Calculated properties

A Mo_Zr center in ZrS (zirconium monosulfide) [I4_1md, tetragonal] (1-in-18 replacement) was studied in r2SCAN meta-GGA, where its lattice constant a equals 3.434 Å, its lattice constant c equals 12.03 Å, its mean distance from the doped site to its 6 nearest neighbours equals 2.644 Å and its change in volume per atom equals -0.839 %.
Within r2SCAN+rVV10, a Ge_Se center in 1T-tin diselenide [P-3m1, trigonal] (1-in-18 replacement) is found to have a lattice constant a of 3.825 Å, a lattice constant c of 6.107 Å, a mean distance from the doped site to its 3 nearest neighbours of 2.569 Å and a change in volume per atom of -1.852 %.
An Al_Sn center in Au7AgSn2Sb2 [C2/m, monoclinic] (1-in-8 replacement) was studied in DFT (PBEsol), where its lattice constant a equals 5.686 Å, its lattice constant b equals 5.689 Å, its lattice constant c equals 16.49 Å, its mean distance from the doped site to its 5 nearest neighbours equals 2.571 Å and its change in volume per atom equals -0.881 %.
Within r2SCAN meta-GGA, In6NP2As3 [P1, triclinic] is found to have a lattice constant a of 4.129 Å, a lattice constant b of 7.191 Å and a lattice constant c of 10.95 Å.
A Se_Te center (site 1 of 2) in Sc5BiTe4 [C2/m, monoclinic] (1-in-12 replacement) was studied in r2SCAN meta-GGA, where its lattice constant a equals 7.218 Å, its lattice constant b equals 20.83 Å, its lattice constant c equals 4.160 Å, its mean distance from the doped site to its 6 nearest neighbours equals 2.647 Å and its change in volume per atom equals -1.199 %.
A Sn_Sb center in CuSbAs2 [I-42d, tetragonal] (1-in-8 replacement) was studied in r2SCAN meta-GGA, where its lattice constant a equals 5.753 Å, its lattice constant c equals 11.66 Å, its mean distance from the doped site to its 4 nearest neighbours equals 2.636 Å and its change in volume per atom equals -0.398 %.
An Y_Ca center in CaCl2 (calcium chloride) [P4_2/mnm, tetragonal] (1-in-8 replacement) was studied in r2SCAN meta-GGA, where its lattice constant a equals 6.407 Å, its lattice constant c equals 4.160 Å, its mean distance from the doped site to its 6 nearest neighbours equals 2.751 Å and its change in volume per atom equals -0.040 %.
Within DFT (PBEsol), Ru2Ni2Cu3 [R3m, rhombohedral] is found to have a lattice constant a of 2.570 Å, a lattice constant c of 43.38 Å, a density of 10.25 g/cm³, a mean distance to the nearest neighbour of 2.513 Å and a shortest distance between two atoms of 2.491 Å.
Within r2SCAN meta-GGA, Ru6Al5P [Immm, orthorhombic] is found to have a lattice constant a of 4.182 Å, a lattice constant b of 5.939 Å, a lattice constant c of 12.55 Å, a density of 8.225 g/cm³, a mean distance to the nearest neighbour of 2.515 Å and a shortest distance between two atoms of 2.473 Å.
U2Rh2In [P4/mbm, tetragonal] was studied in DFT (PBEsol), where its lattice constant a equals 7.540 Å and its lattice constant c equals 3.478 Å. Measurements on it find a = 7.553 Å (X-ray diffraction).
A P_Sn center in half-Heusler TaCoSn (1-in-8 replacement) was studied in r2SCAN meta-GGA, where its lattice constant a equals 5.877 Å, its mean distance from the doped site to its 4 nearest neighbours equals 2.413 Å and its change in volume per atom equals -2.240 %.
Within r2SCAN meta-GGA, an Al_Zn center (site 2 of 3) in CdZn3S2Se2 [Pm, monoclinic] (1-in-12 replacement) is found to have a lattice constant a of 6.571 Å, a lattice constant b of 3.998 Å, a lattice constant c of 6.974 Å, a mean distance from the doped site to its 4 nearest neighbours of 2.392 Å and a change in volume per atom of 1.660 %.
A Ti_La center in LaCu3S3 [R-3, rhombohedral] (1-in-4 replacement) was studied in HSE06 hybrid DFT, where its lattice constant a equals 6.782 Å, its lattice constant c equals 19.45 Å, its mean distance from the doped site to its 6 nearest neighbours equals 2.634 Å and its change in volume per atom equals -3.861 %.
Within r2SCAN meta-GGA, Sr2NiCuSb2 [P-6m2, hexagonal] is found to have a lattice constant a of 4.398 Å and a lattice constant c of 9.222 Å.
Within r2SCAN meta-GGA, a Pd_Cu center in Ni4Cu4Zn [I4/mmm, tetragonal] (1-in-12 replacement) is found to have a lattice constant a of 7.510 Å, a lattice constant c of 3.587 Å, a mean distance from the doped site to its 12 nearest neighbours of 2.551 Å and a change in volume per atom of 1.413 %.
A Re_Nb center in L12 NbRu3 [Pm-3m, cubic] (1-in-8 replacement) was studied in r2SCAN meta-GGA, where its lattice constant a equals 3.864 Å, its mean distance from the doped site to its 12 nearest neighbours equals 2.680 Å and its change in volume per atom equals -0.562 %.